1:2 ordered perovskite Ba3MgTa2O9, P = 3 GPa | HSE06 hybrid DFT | V/N: 13 Å^3/atom [experiment: Ba3MgTa2O9 (P-3m1) at ambient pressure: volume 13.65 Å³/atom (diffraction)]
GaBN2 (space group P-4m2), +2% [110] uniaxial strain | r2SCAN meta-GGA | V/N: 9 Å^3/atom
Nb3Mo2Cu (space group P4/mmm) | rev-vdW-DF2 | V/N: 16 Å^3/atom
Nb2CrMn (space group Fm-3m) | HSE06 hybrid DFT | V/N: 14 Å^3/atom
Co2CuAl3 (space group P4/mmm) | r2SCAN meta-GGA | V/N: 12 Å^3/atom
MoSe2 (space group C2/m), under biaxial strain of +1.5% in the (100) plane | r2SCAN+rVV10 | V/N: 21 Å^3/atom
PtNb2S6 (space group C2/m), under biaxial strain of +1.2% in the (001) plane | rev-vdW-DF2 | V/N: 20 Å^3/atom
Pd2Si (space group P-62m) | PET-OMAD-S (machine-learned potential) | V/N: 14 Å^3/atom [experiment: volume 13.94 Å³/atom (diffraction)]
SmAuO2 (space group R-3m) | MACE-MPA-0 (machine-learned potential) | V/N: 18 Å^3/atom
KLiCrO4 (space group I-4) | r2SCAN meta-GGA | V/N: 17 Å^3/atom [experiment: KLiCrO4 (Pna21): volume 15.01 Å³/atom (diffraction)]
ScAuSn5 (space group P4/mmm) | N12 | V/N: 25 Å^3/atom
FrKLaAgCl6 (space group F-43m) | r2SCAN meta-GGA | V/N: 33 Å^3/atom
1T-VTe2 (space group P-3m1) | r2SCAN+rVV10 | V/N: 26 Å^3/atom [experiment: VTe2 (C2/m): volume 24.47 Å³/atom (diffraction)]
Au2Pb (space group Fd-3m), under biaxial strain of -1% in the (001) plane | EAM (force field) | V/N: 21 Å^3/atom [experiment: unstrained Au2Pb (Fd-3m): volume 20.75 Å³/atom (diffraction)]
C20Br14N4 (space group P-1), P = 3 GPa | MACE-MPA-0+D3(BJ) (machine-learned potential) | V/N: 18 Å^3/atom
ordered Ta0.5Nb0.5Ir5 (space group C2/m) | SCAN+rVV10 | V/N: 14 Å^3/atom
RbAu2PSe4 (space group I222) | HSE06 hybrid DFT | V/N: 31 Å^3/atom
Co6PtGe4 (space group P3m1) | HSE06 hybrid DFT (remark: doubtful: this method may have relaxed the cell to another structure than the given one) | V/N: 14 Å^3/atom
A15 Cr3Rh (space group Pm-3n), under biaxial strain of -0.5% in the (001) plane | GGA-PBEsol | V/N: 12 Å^3/atom
Mn3ZnGe2 (space group P6/mmm) | DFT-LDA (remark: doubtful) | V/N: 14 Å^3/atom
ZnCd2HgS4 (space group I-42m) | GGA-PBEsol | V/N: 23 Å^3/atom
LiSeAsS (space group Cm), under biaxial strain of +1% in the (100) plane | SCAN | V/N: 21 Å^3/atom
Sc2TaFe (space group Imm2) | GGA-PBEsol | V/N: 18 Å^3/atom
Sn3Si3N8 (space group C2), +0.5% uniaxial strain along [001] | GGA-PBEsol | V/N: 12 Å^3/atom